First-principles data

tetragonal NaLiFe₂P₂ (P4mm) by MACE-MPA-0 (machine-learned potential) -> shear modulus (Hill average) 36.67 GPa, Young's modulus (Hill average) 88.23 GPa, elastic constant C11 136.6 GPa, elastic constant C12 42.40 GPa, elastic constant C13 25.15 GPa, elastic constant C33 49.16 GPa
zinc-blende HgSe (F-43m) by MACE-MPA-0 (machine-learned potential) -> shear modulus (Hill average) 13.29 GPa, Young's modulus (Hill average) 35.90 GPa, elastic constant C11 48.88 GPa, elastic constant C12 35.49 GPa, elastic constant C44 20.99 GPa, Poisson's ratio (Hill average) 0.350; vs experiment: shear modulus 14.8 GPa (isotropic average of measured elastic constants), C11 61 GPa (300 K), C12 46.4 GPa (ultrasonic), C44 22 GPa (at 300 K, by pulse-echo sound-velocity measurements), Poisson's ratio 0.361 (isotropic average of measured elastic constants)
monoclinic AlNbO₄ (P2₁/c) by MACE-MPA-0 (machine-learned potential) -> shear modulus (Hill average) 97.79 GPa, Young's modulus (Hill average) 259.5 GPa, Poisson's ratio (Hill average) 0.327, longitudinal speed of sound in a polycrystal 8.496 km/s, transverse speed of sound in a polycrystal 4.308 km/s, elastic Debye temperature 675.0 K
rhombohedral PtCoFe₆ (R-3m) by EAM (force field) -> shear modulus (Hill average) 86.14 GPa, Young's modulus (Hill average) 227.7 GPa, elastic constant C11 359.4 GPa, elastic constant C12 154.1 GPa, elastic constant C13 125.5 GPa, elastic constant C33 384.7 GPa
tetragonal CoAgAl (I4mm) by MACE-MPA-0 (machine-learned potential) -> shear modulus (Hill average) 51.15 GPa, Young's modulus (Hill average) 134.2 GPa, elastic constant C11 180.7 GPa, elastic constant C12 72.73 GPa, elastic constant C13 103.7 GPa, elastic constant C33 147.3 GPa
spinel CuGa₂O₄ (Fd-3m) by MACE-MPA-0 (machine-learned potential) -> shear modulus (Hill average) 49.92 GPa, Young's modulus (Hill average) 134.3 GPa, elastic constant C11 186.0 GPa, elastic constant C12 124.5 GPa, elastic constant C44 69.12 GPa, Poisson's ratio (Hill average) 0.346
cubic AuBe (Pm-3m) by PET-MAD-S 1.6 (machine-learned potential) -> shear modulus (Hill average) 42.44 GPa, Young's modulus (Hill average) 115.6 GPa, energy relative to the P213 structure 72.99 meV/atom
Ta2W3 (C2/m) by PET-OMat-S (machine-learned potential) -> shear modulus (Hill average) 85.35 GPa, Young's modulus (Hill average) 229.7 GPa, Poisson's ratio (Hill average) 0.346, longitudinal speed of sound in a polycrystal 4.487 km/s, transverse speed of sound in a polycrystal 2.179 km/s, elastic Debye temperature 284.2 K; vs experiment: Ta0.40W0.60 (alloy, A2 (bcc), Im-3m): Debye temperature 317 K (calorimetric, low-temperature limit); Ta0.4W0.6 (alloy, Im-3m): Young's modulus 290 GPa (polycrystal, powder metallurgy, read from smoothed curve)